Simulation summary

ZnSe in Fm-3m by DFT (PBE) → lattice constant a 5.369 Å, density 6.197 g/cm³, mean distance to the nearest neighbour 2.684 Å, mean distance from Zn to its 6 nearest neighbours 2.684 Å [measured: ZnSe (cubic, F-43m): density = 5.262 g/cm³ (single crystal, 298 K)]
ScGaN2 in P3m1, (11-20) surface, 8.4 Å film by DFT-LDA → ionization potential 4.68 eV
Ge2PBr, Li substituting for Ge (3-fold site) in a sheet, 12.5% Li by DFT (PBE) → height between the outermost atoms 8.930 Å, mean distance from the doped site to its 3 nearest neighbours 2.490 Å, change in area per atom -5.491 %
1T'-MoTe2, two-dimensional structure, 3 layers thick by PBE+D3(BJ) → cleavage energy 0.62 J/m2
Y2C electride(11-20) slab in R-3m, 10.7 Å slab by r2SCAN meta-GGA → density of states within about 0.2 eV of the Fermi level 0.816 states/eV per atom
KRbCrF6 in F-43m by DFT (PBEsol) → formation energy -2.74 eV/atom
L11 PtPd(11-20) slab, 8.4 Å slab by DFT (PBE) → work function 5.07 eV
GaS in P63mc, two-dimensional structure, 3 layers thick by HSE06@PBE → electron affinity 3.64 eV
Al2InGaTeSe3 in Cm by PBE+D3(BJ) (remark: doubtful) → electron effective mass 0.34 m_e
Si5C3Ge2 in I-4m2 by GFN1-xTB (tight binding) → density of states within about 0.4 eV of the Fermi level 0.056 states/eV per atom
SnGeTe2Se2, sheet by PET-OMat-S (machine-learned potential) → energy of mixing from SnGeSe4 and SnGeTe4 as such sheets 29.34 meV/atom
LiCdPtSn(110) slab in F-43m, 6.9 Å slab by DFT (PBEsol) → work function 4.25 eV
VAlO3 in R-3 by DFT (PBEsol) → volume 9.2 Å³/atom
Mg2ZnO3 in P-3m1, N_O center (next to 3 Mg and 3 Zn), +3% (0001) biaxial strain ({111} of the parent cubic lattice), 1 out of 12 replaced by HSE03 → calculated widest gap near the Fermi level 3.019 eV, calculated gap between filled and empty levels 0.000 eV, net spin moment of the cell 1 μB, largest spin moment on one atom 0.466 μB
Na3Li3CdBr8 in C2/m, Vac_Li⁰ center (site 2 of 2), 30-site supercell by DFT (PBEsol) → net spin moment of the cell 0.994 μB, largest spin moment on one atom 0.087 μB
Ta2NbSi6 in C222, (001) surface, 13.2 Å film by DFT (PBEsol) (remark: doubtful: it includes the strain energy of another functional's geometry) → surface energy 2.66 J/m2
HfZr4O10(101) slab in I4/m, 8.5 Å slab by r2SCAN meta-GGA (remark: doubtful: it includes the strain energy of another functional's geometry) → surface energy 1.24 J/m2
α-SnO in P4/nmm, sheet, 5 layers by r²SCAN+rVV10 → ionization potential 4.37 eV [measured: SnO (P4/nmm): ionisation energy = 4.65 eV (film, p-type, measured in air, photoelectron spectroscopy in air)]
TiNbCN in R3m, (11-20) surface, 9.3 Å film by optB86b-vdW → density of states within about 0.2 eV of the Fermi level 0.381 states/eV per atom
Cs3Bi2Br9 in P-3m1 by r²SCAN+D3(BJ)-ATM → volume 38.6 Å³/atom [measured: volume = 38.79 Å³/atom (diffraction)]
Sc2GaN3, film with its surfaces parallel to the (10-10) planes, approx. thickness: 8 Å, orientation: {211} (parent cubic basis), substitution: Y for outermost Sc by DFT (PBEsol) → ionization potential 4.29 eV
PbZnO2(010) slab in P21/m, 5.5 Å slab by r2SCAN meta-GGA → mean distance to the nearest neighbour 1.919 Å, distance between the film's outermost nuclei 3.669 Å, shortest distance between two atoms 1.755 Å
CuRh2Se4 in I41/amd, Rh_Se⁰ center, 28-site supercell by DFT (PBEsol) (remark: doubtful) → density of states within about 0.4 eV of the Fermi level 0.595 states/eV per atom
2H-BaMnO3 in P63/mmc by LAK → magnetic moment 0.60 μB/atom